Calculated properties

Cs3Ni2O4Rb (Amm2, #38)
functional: HSE
average distance between Rb and its 5 nearest neighbours: 3.095 angstrom

NaCa2AgBr6 (R3)
functional: r2SCAN+D3(BJ)-ATM
effective mass of electrons: 0.39 mₑ

MgO3Zn2 (I-4m2, #119), P = 10 GPa
functional: M06-SX
theoretical smallest valence-to-conduction band gap at the same k-point: 3.689 eV
experiment: MgO3Zn2 (alloy, P63mc): band gap 3.99 eV (film, optical transmission)

Rh5W3 (Amm2, #38)
functional: PET-MAD-S 1.6 (machine-learned potential)
volume: 14.4 A^3/atom

Si2SeS2 (Cc)
functional: LDA
ΔEf: -0.32 eV atom⁻¹

CdMgO4Zn2 (Pmm2, #25)
functional: r2SCAN+rVV10
remark: without LO-TO splitting
maximum zone-center phonon frequency (no LO-TO splitting): 570 cm⁻¹

Cu2SnZr (Fm-3m, #225)
functional: HSE
bulk modulus: 123 GPa

Ag3Br3INa (P4/mmm, #123)
functional: HSE
frequency of the highest optical mode at Γ in the computed cell: 177.6 cm⁻¹

Al3NbTi2 (Cmmm, #65)
functional: OFR2
ΔEf: -0.42 eV atom⁻¹

2H-SiC (P63mc)
functional: EDIP (force field)
volume: 10.4 A^3/atom
experiment: volume 10.34 Å³/atom (diffraction)

CuIrTi4 (P4/mmm, #123)
functional: GGA-PBEsol
C33: 192.6 GPa
C44: 101.6 GPa
Poisson's ratio (Voigt–Reuss–Hill average): 0.295
speed of sound (longitudinal, polycrystalline): 5.632 km/s
vt (polycrystal): 3.037 km/s
θD^el: 409.4 K

MoZrSnSe6 (R3)
functional: rVV10
shear modulus (VRH average): 16.09 GPa
modulus of elasticity (Hill average): 41.15 GPa
C11: 71.81 GPa
C12: 25.30 GPa
C13: 14.87 GPa
C33: 40.08 GPa

CdSiSb2 (I-42d)
functional: r²SCAN
θD^el: 236.5 K

BrCl4INa2S (I4, #79)
functional: r²SCAN
crystal density: 2.679 g/cc
average nearest-neighbor distance: 2.489 angstrom
unit-cell parameter a: 7.797 angstrom
lattice parameter c: 8.701 angstrom
mean bond length between the Na site and its 12 nearest neighbours: 3.717 angstrom

ilmenite-type zinc metasilicate (R-3, #148), -1.5% uniaxial deformation along [1-100]
functional: r²SCAN
remark: without LO-TO splitting
maximum zone-center phonon frequency (no LO-TO splitting): 806 cm⁻¹

Au4In3 (I4/mmm, #139)
functional: r²SCAN
volume: 20.3 A^3/atom

zinc blende indium monophosphide (F-43m, #216)
functional: r2SCANh
theoretical band-gap energy: 1.52 eV
experiment: band gap 1.42 eV (Varshni fit to 0 K)

Ge2Hg2P3Sb (C2, #5)
functional: HSE
volume: 24.3 A^3/atom

CIN (R3m, #160), P = 3 GPa
functional: r2SCAN+D3(BJ)
softest optical mode frequency at q = 0 (negative if unstable): 170.4 cm⁻¹

Pb5Sn3 (R3m, #160)
functional: N12
DOS near EF (about ±0.2 eV): 0.227 states/eV per atom

Al4PSb3 (P3m1, #156)
functional: r2SCAN+SOC
volume: 27.1 A^3/atom

Mg4Cu2SnGe (P-6m2)
functional: HSE
DOS near EF (about ±0.2 eV): 0.274 states/eV per atom

As5GaIn4 (I-4, #82)
functional: PBEsol0+SOC
volume: 26.4 A^3/atom

Ac4N2O3 (C2/m, #12)
functional: r²SCAN
bulk modulus: 79 GPa